Calculated properties

As measured, unstrained Pb0.5Sn0.5Te (alloy, cubic rocksalt, Fm-3m) has a highest zone-centre phonon of 41.13 cm⁻¹ (300 K, inelastic neutron scattering). At the PBEsol level, PbSnTe2 in #160 (+1.2% uniaxial strain parallel to [1-100]) (remark: without LO-TO splitting) shows a maximum zone-center phonon frequency (no LO-TO splitting) of 127 1/cm.

According to MACE-MPA-0 (machine-learned potential), K2MgSiS4 in I-42m (remark: without LO-TO splitting) has a maximum zone-center phonon frequency (no LO-TO splitting) of 475 1/cm.

At the PBEsol+DMFT level, CaYTiPt2 in #119 shows a calculated electronic band gap of 0.0 eV.

According to PET-OMAD-S (machine-learned potential), NaIrSe2 in #166 has a highest Γ-point phonon frequency of the simulation cell of 216.5 1/cm.

At the HSE06 level, RbNiPF6 in #143 shows a volume of 18 Å³ per atom.

According to HSE06, Ti3PtN in #221 (same cell size and shape as Cr3PtN) has a density of states within about 0.2 eV of the Fermi energy of 0.253 states/eV per atom.

According to PET-OMAD-S+D3(BJ) (machine-learned potential), Cd6TeS4Se in Cm has a volume of 26 Å³ per atom.

At the PBEsol level, V4Pt in #166 (remark: without LO-TO splitting) shows a maximum zone-center phonon frequency (no LO-TO splitting) of 313 1/cm.

At the r2SCAN level, NiPt in #12 shows a volume of 13 Å³ per atom.

According to r2SCAN+D3(BJ)-ATM, ZnCdGeSe4 in #82 has a calculated electronic band gap of 2.0 eV.

According to PBEsol, Be2SSe in #122 has a formation energy from the elements of -0.9 eV atom⁻¹.

At the MACE-MPA-0 (machine-learned potential) level, Gd6As2PSb3 in C2/m shows a formation energy from the elements of -1.3 eV atom⁻¹.